We ran DFT (PBEsol) on indium bismuthide (space group P6₃mc) and found that its electronic density of states near the Fermi level (within about 0.2 eV) is 0.059 states/eV per atom, its modulus of rigidity (Hill average) is 14.30 GPa, its modulus of elasticity (Hill average) is 37.86 GPa, its energy difference ΔE with respect to the P4/nmm phase is 82.59 meV/atom, its ν (Hill average) is 0.324 and its longitudinal sound velocity v_l (polycrystalline) is 2.783 km s⁻¹.
We ran r2SCAN meta-GGA on PdIn (space group P6/mmm) and found that its electronic density of states near the Fermi level (within about 0.2 eV) is 0.414 states/eV per atom, its polarization-averaged intraband plasma energy is 5.668 eV, its ħω_p,ab is 3.562 eV, its c-axis unscreened plasma energy is 8.426 eV, its direction-averaged resistivity scaling figure of merit (ρ_0λ) is 13.70 10⁻¹⁶ Ω m² and its (ρλ)_ab is 26.83 10⁻¹⁶ Ω m².
We ran HSE03 on NbRh₃Ga₂ (space group P4/mmm) and found that its electronic density of states near the Fermi level (within about 0.2 eV) is 0.278 states/eV per atom.
When CoCu₇ (space group Fm3̄m) is calculated with PBEsol+SOC (remark: not the ground state), the electronic density of states near the Fermi level (within about 0.2 eV) is 0.648 states/eV per atom, the largest atomic spin magnetic moment is 0.982 μ_B and the maximum absolute local orbital moment is 0.100 μ_B.
We ran r2SCAN meta-GGA on Ba₂NiCd (space group R3m) and found that its electronic density of states near the Fermi level (within about 0.2 eV) is 0.839 states/eV per atom and its Fermi-surface average of v_F is 3.024 10⁵ m/s.
When TiPdAuIn (space group F4̄3m) is calculated with BEEF-vdW, the electronic density of states near the Fermi level (within about 0.2 eV) is 0.642 states/eV per atom and the Fermi-surface average of v_F is 3.885 10⁵ m/s.
We ran optB86b-vdW on Fe₃Zn (space group P6̄m2) and found that its electronic density of states near the Fermi level (within about 0.2 eV) is 0.856 states/eV per atom and its Fermi-surface average of v_F is 2.698 10⁵ m/s.
We ran rMS-RPBEl on Zr₂TiPtSi₄ (space group Pm) (on the lattice of Zr2TiNiSi4) (remark: doubtful: the average over energy may be far from the value at the Fermi level itself, and can even change the other way) and found that its electronic density of states near the Fermi level (within about 0.2 eV) is 0.407 states/eV per atom.
When h-gallium(II) telluride (+3.6% shear strain between [11-20] and [1-100]) is calculated with rVV10, the electronic density of states near the Fermi level (within about 0.2 eV) is 0.027 states/eV per atom, the E_strain is 2.988 meV/atom and the shearing stress is 0.850 GPa.
We ran MN15-L on Ag₃Au₃O₄ (space group R3̄m) and found that its electronic density of states near the Fermi level (within about 0.2 eV) is 0.639 states/eV per atom.
We ran r2SCAN meta-GGA on V₂AuC (space group R3m) and found that its electronic density of states near the Fermi level (within about 0.2 eV) is 0.637 states/eV per atom, its Fermi-surface average of v_F is 3.054 10⁵ m/s, its polarization-averaged intraband plasma energy is 3.900 eV, its ħω_p,ab is 4.082 eV, its c-axis unscreened plasma energy is 3.507 eV and its direction-averaged resistivity scaling figure of merit (ρ_0λ) is 11.99 10⁻¹⁶ Ω m².
We ran OFR2 on Ta₂WTiC₄ (space group Cmmm) and found that its electronic density of states near the Fermi level (within about 0.2 eV) is 0.311 states/eV per atom.
When triiron silicide (space group Fm3̄m) is calculated with HSE06 hybrid DFT, the electronic density of states near the Fermi level (within about 0.2 eV) is 0.665 states/eV per atom and the degree of spin polarisation around E_F is -66.03 %.
When Ti2CuPd5 (space group I4/mmm) (-3.6% biaxial strain in the (001) plane) is calculated with DFT (PBEsol) (remark: doubtful: two programs disagree under PBEsol), the electronic density of states near the Fermi level (within about 0.2 eV) is 1.030 states/eV per atom.
We ran AM05 on AgRhTe₂ (space group R3̄m) and found that its electronic density of states near the Fermi level (within about 0.2 eV) is 0.230 states/eV per atom and its Fermi-surface average of v_F is 3.226 10⁵ m/s.
As measured, unstrained VPt3 (phase not stated) has an ordered moment of 1 μB (for V, 1.7 K, atomically ordered). We ran r²SCAN+SOC on VPt3 (space group Pm-3m) (+3% uniaxial strain along [001], other dimensions held) and found that its electronic density of states near the Fermi level (within about 0.2 eV) is 0.947 states/eV per atom, its largest atomic spin magnetic moment is 1.715 μ_B and its maximum absolute local orbital moment is 0.050 μ_B.
We ran HISS on NbMo₂ (space group Cmcm) and found that its electronic density of states near the Fermi level (within about 0.2 eV) is 0.359 states/eV per atom.
When LaCo₂BGe (space group I4mm) is calculated with r²SCAN-L, the electronic density of states near the Fermi level (within about 0.2 eV) is 0.585 states/eV per atom.
When BaSrPd2Ga2Sn4 (space group Amm2) is calculated with r²SCAN+rVV10, the electronic density of states near the Fermi level (within about 0.2 eV) is 0.347 states/eV per atom.
When Si₇C (space group P4̄m2) (-2.4% biaxial strain in the (110) plane, other dimensions held) is calculated with mBEEF, the electronic density of states near the Fermi level (within about 0.2 eV) is 0.028 states/eV per atom, the E_strain is 17.77 meV/atom and the ⟨σ_∥⟩ (tension positive) is -7.154 GPa.
When Nb₃Cu₂ (space group I4/mmm) is calculated with HSE12s, the electronic density of states near the Fermi level (within about 0.2 eV) is 0.451 states/eV per atom.
When Rh₃Sn (space group I4/mmm) (-2% biaxial strain in the (100) plane) is calculated with r2SCAN meta-GGA, the electronic density of states near the Fermi level (within about 0.2 eV) is 1.282 states/eV per atom, the Fermi-surface average of v_F is 2.112 10⁵ m/s, the E_strain is 12.30 meV/atom and the ⟨σ_∥⟩ (tension positive) is -6.747 GPa.
When NdInOSe₂ (space group P4/nmm) (at 1.5 GPa) is calculated with PBEsol+SOC, the electronic density of states near the Fermi level (within about 0.2 eV) is 1.198 states/eV per atom, the largest atomic spin magnetic moment is 2.740 μ_B and the maximum absolute local orbital moment is 2.146 μ_B.
Experimentally, unstrained YCo4Ga (alloy, P6/mmm) has an ordered moment of 0.7 μB (for Co, 2 K, powder neutron diffraction). We ran DFT (PBEsol) on YCo₄Ga (space group F4̄3m) (-2% uniaxial strain along [001]) and found that its electronic density of states near the Fermi level (within about 0.2 eV) is 1.350 states/eV per atom, its degree of spin polarisation around E_F is -57.67 %, its largest atomic spin magnetic moment is 1.113 μ_B, its E_strain is 1.034 meV/atom and its uniaxial stress (tension positive) is -1.319 GPa.
When IrAgCu2Al4 (space group Cmm2) (on the lattice of IrCoCu2Al4) is calculated with r²SCAN+SOC, the electronic density of states near the Fermi level (within about 0.2 eV) is 0.265 states/eV per atom.
When MgScCu₂ (space group Fm3̄m) (-2% biaxial strain in the (111) plane) is calculated with DFT-LDA, the electronic density of states near the Fermi level (within about 0.2 eV) is 0.708 states/eV per atom and the Fermi-surface average of v_F is 4.676 10⁵ m/s.
When CdAg₂VS₄ (space group I4̄) is calculated with OFR2, the electronic density of states near the Fermi level (within about 0.2 eV) is 0.339 states/eV per atom, the degree of spin polarisation around E_F is 100 % and the largest atomic spin magnetic moment is 1.074 μ_B.
We ran DFT (PBEsol) on NbTa₄Mo (space group P3m1) and found that its electronic density of states near the Fermi level (within about 0.2 eV) is 1.111 states/eV per atom, its modulus of rigidity (Hill average) is 65.36 GPa, its modulus of elasticity (Hill average) is 178.0 GPa, its single-crystal elastic constant C11 is 295.3 GPa, its single-crystal elastic constant C12 is 175.2 GPa and its single-crystal elastic constant C13 is 173.2 GPa.
We ran rVV10 on Ge₂Sc₂Se₅ (space group R3m) and found that its electronic density of states near the Fermi level (within about 0.2 eV) is 0.209 states/eV per atom, its modulus of rigidity (Hill average) is 18.31 GPa, its modulus of elasticity (Hill average) is 46.53 GPa, its single-crystal elastic constant C11 is 83.81 GPa, its single-crystal elastic constant C12 is 25.92 GPa and its single-crystal elastic constant C13 is 17.73 GPa.
We ran HSE06 hybrid DFT on Hf2ZrGa3 (space group Cmmm) (+0.75% biaxial strain in the (001) plane) and found that its electronic density of states near the Fermi level (within about 0.2 eV) is 0.520 states/eV per atom, its E_strain is 1.475 meV/atom and its ⟨σ_∥⟩ (tension positive) is 1.474 GPa.
When Hf₂CCd (space group R3m) is calculated with HSE06 hybrid DFT, the electronic density of states near the Fermi level (within about 0.2 eV) is 0.400 states/eV per atom and the Fermi-surface average of v_F is 4.910 10⁵ m/s.
We ran r2SCAN meta-GGA on Zr₄CN₃ (space group R3̄m) (+4.5% shear strain between [0001] and [1-100]) and found that its electronic density of states near the Fermi level (within about 0.2 eV) is 0.289 states/eV per atom, its E_strain is 13.97 meV/atom and its shearing stress is 8.053 GPa.